First-principles data

Calculations on the (001) surface plane of γ-lithium aluminate (7.9 Å film) with DFT-PBE yield an electron affinity (EA) of 2.51 eV.
Calculations on the (10-10) surface plane of InAlO3 (P63/mmc) (11.3 Å film) with PBE+D3 yield an electron affinity (EA) of 4.22 eV.
With DFT-HSE06, we obtain for the (010) surface plane of marcasite-type ruthenium diarsenide (Pnnm) (9.3 Å film) (remark: doubtful: the step to a band edge, which was taken from another method's bands, may not hold here) an electron affinity (EA) of 4.96 eV.
Calculations on the (100) surface plane of Sr2MgB2S6 (C2/m) (14.5 Å film) with HSE06@PBE yield an electron affinity (EA) of 2.56 eV.
With DFT-PBEsol, we obtain for a (010) film of KO3Cl (about 11 Å thick, with S for the outermost O) an electron affinity (EA) of 2.85 eV.
Calculations on a sheet of WMoSe4 (Pmmn) (1 layer) with DFT-HSE06 yield an electron affinity (EA) of 3.54 eV.
Calculations on the (100) surface of Ga3PAs2 (Imm2) (7.9 Å film) with DFT-PBEsol yield an electron affinity (EA) of 4.11 eV.
Calculations on the (11-20) surface plane of Mg4SiGe (R-3m) (9.0 Å film) with HSE06@PBE yield an electron affinity (EA) of 3.13 eV.
With DFT (LDA), we obtain for the (110) surface plane of chalcopyrite silver gallium sulfide (I-42d) (4.0 Å film) an electron affinity (EA) of 4.04 eV.
With DFT-PBE, we obtain for a sheet of WMoS4 (Pmma) (1 layer) an electron affinity (EA) of 4.03 eV.
With DFT-r2SCAN, we obtain for a sheet of alpha-germanium selenide (Pnma) (2 layers) an electron affinity (EA) of 3.51 eV. Experimentally, GeSe (Pnma) has an electron affinity of 4.27 eV (ionisation energy less the band gap).
With revPBE+D3, we obtain for a sheet of BiSbI6 (R3) (3 layers) an electron affinity (EA) of 3.56 eV.
With PBEsol+D3(BJ), we obtain for the (11-20) surface plane of HgGeNAs (P3m1) (7.7 Å film) an electron affinity (EA) of 4.27 eV.
With r2SCAN+D3(BJ), we obtain for the (11-20) surface plane of LiSbO3 (lithium antimonate) (R-3) (10.4 Å film) an electron affinity (EA) of 4.82 eV.
With DFT (LDA), we obtain for the (11-20) surface plane of Si3Ge2Sn (P3m1) (8.0 Å film, hydrogen-capped) an electron affinity (EA) of 3.52 eV.
With PBE+D3(BJ), we obtain for a sheet of Bi2S3 (bismuth sulfide) an electron affinity (EA) of 5.37 eV.